Computed values

Task: estimate the r2SCAN+rVV10 result for Na4CdP2 (space group I212121).
Answer: E_form -0.4 eV/atom

Q: What does hybrid DFT (HSE06) give for AlSi2C4P (space group I-42m)?
A: The E_form is -0.2 eV/atom.

Q: What does r2SCAN+U give for YCu2O4 (space group I41/a)?
A: The E_form is -1.9 eV/atom.

Task: estimate the DFT (r2SCAN) result for ThSiO4 (space group P21/c).
Answer: E_form -3.6 eV/atom
In experiments on it, the formation enthalpy is -2111 kJ/mol (by oxide melt solution calorimetry).

Q: What does DFT (r2SCAN) give for Cr2Mn6Cu3Al8Si10 (space group I4/mmm)?
A: The E_form is -0.3 eV/atom.

Q: What does DFT (r2SCAN) give for WSiO5 (space group Pnma)?
A: The E_form is -2.6 eV/atom.

Q: What does hybrid DFT (HSE06) give for AgBi2Cu3O7 (space group P2/m)?
A: The E_form is -0.6 eV/atom.

Task: estimate the DFT (r2SCAN) result for Na2Pd5P3 (space group C2/c).
Answer: E_form -0.5 eV/atom

Q: What does DFT (r2SCAN) give for A15 tungsten?
A: The E_form is 0.1 eV/atom.

Q: What does r2SCAN+rVV10 give for orthorhombic cesium lead chloride (space group Pnma)?
A: The E_form is -1.8 eV/atom.

Q: What does r2SCAN+rVV10 give for Er15Ga2Si14 (space group Imm2)?
A: The E_form is -0.9 eV/atom.

Q: What does r2SCAN+rVV10 give for NaBi3 (space group P4/mmm)?
A: The E_form is -0.1 eV/atom.

Q: What does r2SCAN+rVV10 give for magnesium monoiodide (space group P63/mmc)?
A: The E_form is -0.7 eV/atom.

Q: What does r2SCAN+U give for CoGa(BO3)2 (space group R-3)?
A: The E_form is -2.2 eV/atom.

Q: What does DFT (r2SCAN) give for NbTcB3 (space group Cmcm)?
A: The E_form is -0.6 eV/atom.

Q: What does DFT (r2SCAN) give for NbRu3C (space group Pm-3m)?
A: The E_form is -0.1 eV/atom.

Q: What does DFT-PBEsol give for tetragonal beta-bismuth oxide?
A: The E_form is -1.2 eV/atom.
As measured, Bi2O3 (monoclinic, P21/c) has a formation enthalpy of -574 kJ/mol (298 K).

Q: What does vdW-DF3-opt2 give for GeAs4 (space group R-3m)?
A: The E_form is 0.1 eV/atom.

Q: What does hybrid DFT (HSE06) give for KCu2SiS2F3 (space group P-4)?
A: The E_form is -1.8 eV/atom.

Q: What does DFT (r2SCAN) give for VCoSi (space group F-43m)?
A: The E_form is -0.5 eV/atom.

Q: What does DFT (r2SCAN) give for ZnGe3Si4As2 (space group I-4m2)?
A: The E_form is -0.1 eV/atom.

Task: estimate the DFT (r2SCAN) result for YPdCu2AuPb (space group Cm).
Answer: E_form -0.4 eV/atom

Task: estimate the DFT-PBEsol result for silica (space group Cc).
Answer: E_form -2.9 eV/atom
In the lab, SiO2 (Cc) shows a formation enthalpy of -907.4 kJ/mol (298.15 K, assessed thermochemical data).

Q: What does hybrid DFT (HSE06) give for Ca2GeO4 (space group Pnma)?
A: The E_form is -2.7 eV/atom.

Q: What does DFT (r2SCAN) give for Gd2CrN2 (space group I4/mmm)?
A: The E_form is -1.3 eV/atom.

Q: What does DFT (r2SCAN) give for Cs2LiCu5Se6 (space group Pmn21)?
A: The E_form is -0.7 eV/atom.

Task: estimate the DFT (r2SCAN) result for AlNbO3 (space group P-6m2).
Answer: E_form -2.9 eV/atom

Q: What does DFT (r2SCAN) give for Ca2Cu3Zn8Al6 (space group Cmcm)?
A: The E_form is -0.3 eV/atom.

Task: estimate the r2SCAN+rVV10 result for GeSi2 (space group I-4m2).
Answer: E_form 0.0 eV/atom

Task: estimate the hybrid DFT (HSE06) result for Ca2AlNbO6 (space group P21/c).
Answer: E_form -3.1 eV/atom

Task: estimate the DFT (r2SCAN) result for Ba3Ni2 (space group P-6m2).
Answer: E_form 0.0 eV/atom

Task: estimate the r2SCAN+U result for CuBe2O2F (space group R-3m).
Answer: E_form -2.5 eV/atom